First-principles data

DFT (LDA) run on NbTaSnO6 (space group Cm), biaxially strained by +1% in the (001) plane finished: V/N = 14.1 Å³ per atom
DFT-r2SCAN run on Al7P2As3Bi2 (space group R3m) finished: V/N = 24.5 Å³ per atom
r2SCAN+SOC run on ordered Mg0.5Zn0.5Ag (space group P4/mmm) finished: V/N = 16.6 Å³ per atom [experiment: Mg0.5Zn0.5Ag (Fm-3m): volume 16.78 Å³/atom (diffraction)]
DFT-HSE06 run on ordered CSi1.5Ge2.5 (space group R3m) finished: V/N = 17.5 Å³ per atom
DFT-HSE06 run on BiAgCs2Br6 double perovskite, biaxially strained by +0.5% in the (001) plane finished: V/N = 37.3 Å³ per atom
DFT-r2SCAN run on VCo3Ga2 (space group Cmmm) finished: V/N = 11.7 Å³ per atom
HSEsol run on Hf3Cu2 (space group I4/mmm), at 4 GPa finished: V/N = 17.1 Å³ per atom
DFT-HSE06 run on V3Zr3C5N (space group P4/mmm) (remark: doubtful) finished: V/N = 11.0 Å³ per atom
HISS+SOC run on ordered Mg0.5Cd0.5Se (space group R3m) finished: V/N = 27.3 Å³ per atom
DFT-HSE06 run on BaBiSe3 (space group Imma) finished: V/N = 31.9 Å³ per atom [experiment: BaBiSe3 (P212121): volume 30.14 Å³/atom (diffraction)]
DFT-r2SCAN run on Ga5PN2Sb2 (space group R3m) finished: V/N = 19.6 Å³ per atom
DFT-PBEsol run on NiPtCa2Ge2 (space group P-4m2) finished: V/N = 19.7 Å³ per atom
PET-MAD-S 1.6+D3(BJ) (machine-learned potential) run on CdAg2GeSeS3 (space group Cm) finished: V/N = 23.2 Å³ per atom
DFT-PBEsol run on SnAu4Zn3 (space group Im-3m) finished: V/N = 16.7 Å³ per atom
rVV10 run on Sn2S3 (space group C2/m) finished: V/N = 24.0 Å³ per atom [experiment: Sn2S3 (Pnma): volume 23.28 Å³/atom (diffraction)]
PET-OMAD-S (machine-learned potential) run on SrAu2As2 (space group I4/mmm) finished: V/N = 21.6 Å³ per atom
DFT-r2SCAN run on ScAsO3 (space group R3m) finished: V/N = 14.5 Å³ per atom
MACE-MPA-0 (machine-learned potential) run on AlCu2Ir (space group F-43m) finished: V/N = 13.0 Å³ per atom
PET-MAD-S 1.6 (machine-learned potential) run on B20 NiSi, uniaxial [001] strain of +2.4% finished: V/N = 11.2 Å³ per atom [experiment: unstrained NiSi (Pnma): volume 12.10 Å³/atom (diffraction)]
MACE-MPA-0 (machine-learned potential) run on VAu (space group P4/mmm) finished: V/N = 15.8 Å³ per atom
rev-vdW-DF2 run on Ga2In2AsSb3 (space group Pmm2), biaxially strained by -1% in the (100) plane finished: V/N = 31.2 Å³ per atom
DFT-r2SCAN run on In2Cu3Sc2 (space group R-3m) finished: V/N = 18.3 Å³ per atom
DFT-r2SCAN run on Zn2MgSSe2 (space group Imm2) finished: V/N = 22.7 Å³ per atom
HSE06+D3(BJ) run on ordered InSe2.5S0.5 (space group P1) finished: V/N = 26.5 Å³ per atom
r2SCAN+D3(BJ) run on HfTiSe4 (space group P2/m) finished: V/N = 23.5 Å³ per atom
mBEEF run on ordered Mg0.25Cd0.75S (space group R3m), biaxially strained by -1.5% in the (10-10) plane finished: V/N = 24.6 Å³ per atom
DFT-HSE06 run on NiW (space group Pmma) finished: V/N = 13.0 Å³ per atom
HSE06+D3(BJ) run on As4S3 (space group R-3m), at 1.5 GPa finished: V/N = 19.0 Å³ per atom [experiment: As4S3 (Pnma) at ambient pressure: volume 26.08 Å³/atom (diffraction)]
PET-OMat-S (machine-learned potential) run on ZnVNb2 (space group P4/mmm) finished: V/N = 16.2 Å³ per atom
PET-OMat-S (machine-learned potential) run on AuGeP (space group R3m) finished: V/N = 18.9 Å³ per atom
SG4 run on Al2Cu2PdPtTi2 (space group P-4m2) finished: V/N = 14.1 Å³ per atom
OFR2 run on Al2TaTi3C2 (space group P3m1) finished: V/N = 13.8 Å³ per atom